Calculated properties

AgBiSe₂ [P3m1, #156] | r2SCAN+rVV10 | ρ: 7.24 g/cm³ | decomposition energy (negative if stable): 33 meV/atom | cohesive energy Ec: 3.08 eV per atom [measured: AgBiSe2 (P-3m1): density = 7.95 g/cm³ (300 K, X-ray density)]
Li2Y2Co15 [C2/m] | r2SCAN | ρ: 7.33 g/cm³ | decomposition energy (negative if stable): 42 meV/atom | cohesive energy Ec: 4.36 eV per atom | D(EF): 0.67 per eV per atom
TiRh₂Be [P4/mmm, #123] | r2SCAN | magnetization M: 0.00 Bohr magnetons per atom
Ag2HgSnS4 [I-42m] | PBE | magnetization M: 0.00 Bohr magnetons per atom
Cs2HfSeS2 [Cmcm] | r2SCAN | magnetization M: 0.00 Bohr magnetons per atom
KMn₂PTe [I4mm, #107] | r2SCAN+rVV10 | ρ: 4.12 g/cm³ | decomposition energy (negative if stable): 66 meV/atom | cohesive energy Ec: 3.54 eV per atom
NaAgHgO₂ [I4mm, #107] | r2SCAN+rVV10 | ρ: 7.92 g/cm³ | decomposition energy (negative if stable): 67 meV/atom | cohesive energy Ec: 2.84 eV per atom
spinel MgRh₂O₄ | r2SCAN | ρ: 6.26 g/cm³ | decomposition energy (negative if stable): -8 meV/atom | cohesive energy Ec: 4.92 eV per atom
CdInGaS4 [R3m] | HSE06+D3 | calculated smallest direct band-gap energy Eg,dir: 1.45 eV | ρ: 4.52 g/cm³ | decomposition energy (negative if stable): 92 meV/atom [measured: CdInGaS4 (phase not stated): smallest direct gap = 2.85 eV (single crystal, 77 K, optical absorption edge); CdInGaS4 (trigonal): density = 4.455 g/cm³ (X-ray density)]
MnFe₄SiB₂ [I4/mcm, #140] | r2SCAN | calculated band gap: 0.00 eV
RbBr₂Cl [P4mm, #99] | HSE06 | calculated band gap: 2.66 eV
Lu₂CdSnO₆ [R3, #146] | PBEsol, Reuss's bound at 300 K | Reuss lower bound on the bulk modulus at T = 300 K from GGA-PBEsol: 152.8 GPa
Rb2PtO2 [Immm] | HSE06 | calculated smallest direct band-gap energy Eg,dir: 3.37 eV
double perovskite LiBa₂ReO₆ | r2SCANh | magnetization M: 0.00 Bohr magnetons per atom
K₃In₂Br₅ [I4/mmm, #139] | HSE06 | calculated smallest direct band-gap energy Eg,dir: 2.27 eV
orthorhombic LuCrO₃ | r2SCAN+U | spontaneous weak-ferromagnetic magnetisation μ_0M: 23.7 mT
CaPd₃O₄ [Pm3̄n, #223] | PBE | ΔEf: -1.17 eV per atom
LaMn₂N₂ [I4/mmm, #139] | r2SCAN | magnetization M: 0.00 Bohr magnetons per atom
Lu2Be2SiO7 [P-421m] | r2SCAN | magnetization M: 0.00 Bohr magnetons per atom
Cs₂FeCuH₆ [P3̄m1, #164] | r2SCAN | ρ: 4.11 g/cm³ | decomposition energy (negative if stable): 2 meV/atom | cohesive energy Ec: 2.55 eV per atom
AgAuI₂ [P4₂/m, #84] | HSE06 | calculated smallest direct band-gap energy Eg,dir: 3.96 eV | ρ: 5.51 g/cm³ | decomposition energy (negative if stable): 18 meV/atom
Ba2MgBiSb [Pmc21] | HSE06 | calculated smallest direct band-gap energy Eg,dir: 1.05 eV | ρ: 4.80 g/cm³
Hf₃Zr₃N [P31m, #157] | r2SCAN | ρ: 9.67 g/cm³ | cohesive energy Ec: 6.43 eV per atom | D(EF): 0.772 per eV per atom
LiMnVO₅ [P6̄, #174] | r2SCAN+U | magnetization M: 0.00 Bohr magnetons per atom
CsHg₅Cl₁₁ [C2/m, #12] | r2SCAN+rVV10 | calculated band gap: 3.05 eV
CsAuBrCl2 [I4/mmm] | r2SCAN | ΔEf: -1.19 eV per atom
CsTlHfO₃ [Amm2, #38] | HSE06 | ΔEf: -2.19 eV per atom
tetragonal SrCuO₂ | HSE06 | calculated smallest direct band-gap energy Eg,dir: 2.69 eV [measured: SrCuO2 (Cmcm): optical gap = 1.42 eV (roughly, for light polarised along the Cu–O chains, at 300 K, by optical absorption and photoreflectance, on a single crystal)]
Ti2Cr [Immm] | the learned potential PET-OMATPES, at its own relaxed structure and not DFT's | MLIP-relaxed volume: 16.28 A^3/atom | E_f (MLIP energies, MLIP-relaxed geometries): 0.091 eV per atom | formation energy with respect to competing phases, with relaxations and energies from the same ML interatomic potential: 91 meV/atom
BaCoSiO4 [I-4] | r2SCAN+U | ρ: 4.11 g/cm³
NaMnGa₂As [P4/nmm, #129] | r2SCAN | average volume per atom: 19.8 A^3/atom
CaO [Pm-3m] | r2SCAN | average volume per atom: 12.2 A^3/atom [measured: CaO (Fm-3m): volume = 13.91 Å³/atom (diffraction)]